Calculated properties

Calculations on C1 Ge7 Sn4 in P3m1, no. 156 with r2SCAN (remark: without LO-TO splitting) yield a highest-frequency Γ mode without LO–TO splitting of 574 cm^-1.

With PBEsol, we obtain for AlB3N4 in P-4m2 a calculated bandgap energy of 3.10 eV.

Calculations on alpha-N in Pa-3, no. 205 (at 1.5 GPa) with HSE06+D3 (remark: without LO-TO splitting) yield a highest-frequency Γ mode without LO–TO splitting of 2565 cm^-1. Experiment gives N2 (Pa-3) at ambient pressure a highest zone-centre phonon of 2328 cm⁻¹ (Raman).

Calculations on Cl6 K1 Mg1 P1 in P312, no. 149 with r2SCAN yield an atomic volume of 27.3 Å3/atom.